Calculated properties

Q: What does DFT-HSE06 give for Mg4SiS6 [Cc]?
A: The calculated smallest valence-to-conduction band separation at the same k-point is 3.81 eV.

In the lab, Ga2O3 (α, R-3c) shows a density of 6480 kg/m³. In the lab, Ga2O3 (β, C2/m) shows a smallest direct gap of 4.9 eV (ARPES).
Q: What does HSEsol give for gallium(III) oxide [Ia-3]?
A: The calculated smallest valence-to-conduction band separation at the same k-point is 4.58 eV, the crystallographic density Dx is 6.42 g/cm^3 and the energy above the convex hull of competing phases is 29 meV atom⁻¹.

Q: What does DFT-HSE06 give for Ag2BeGeTe4 [I-4]?
A: The calculated smallest valence-to-conduction band separation at the same k-point is 1.20 eV.

Task: estimate the r2SCANh result for Mg4Al2Te7 [C2].
Answer: calculated smallest valence-to-conduction band separation at the same k-point 3.20 eV and crystallographic density Dx 4.01 g/cm^3

Q: What does DFT-HSE06 give for In7AlO12 [P4_2/nmc]?
A: The calculated smallest valence-to-conduction band separation at the same k-point is 2.55 eV.

Q: What does DFT-HSE06 give for RaIn4Se7 [P3_1]?
A: The calculated smallest valence-to-conduction band separation at the same k-point is 2.05 eV.

Task: estimate the DFT-HSE06 result for TmCuZnS3 [R3m] (remark: 4f levels left out).
Answer: calculated smallest valence-to-conduction band separation at the same k-point 3.17 eV and calculated energy gap including spin-orbit interaction 2.28 eV

Task: estimate the DFT-HSE06 result for Ca2MgBi2 [Pm].
Answer: calculated smallest valence-to-conduction band separation at the same k-point 0.42 eV

Task: estimate the DFT-HSE06 result for Na3MgHgSbO6 [C2].
Answer: calculated smallest valence-to-conduction band separation at the same k-point 2.89 eV

Task: estimate the DFT-r2SCAN result for MgZnSiO4 [Imma].
Answer: calculated smallest valence-to-conduction band separation at the same k-point 3.97 eV

Task: estimate the DFT-HSE06 result for Be2SiTe4 [I-4].
Answer: calculated smallest valence-to-conduction band separation at the same k-point 1.84 eV

Measurements on MoO3 (Pnma) find a band gap of 2.9 eV (direct) and a density of 4.69 g/cm³ (298 K). Measurements on MoO3 (orthorhombic alpha-MoO3, Pnma) find a smallest direct gap of 3.2 eV (nanostructure, diffuse reflectance spectroscopy).
Task: estimate the DFT-HSE06 result for molybdenum(VI) oxide [P2_12_12_1].
Answer: calculated smallest valence-to-conduction band separation at the same k-point 3.63 eV, calculated energy gap including spin-orbit interaction 3.52 eV, crystallographic density Dx 4.82 g/cm^3 and energy above the convex hull of competing phases 89 meV atom⁻¹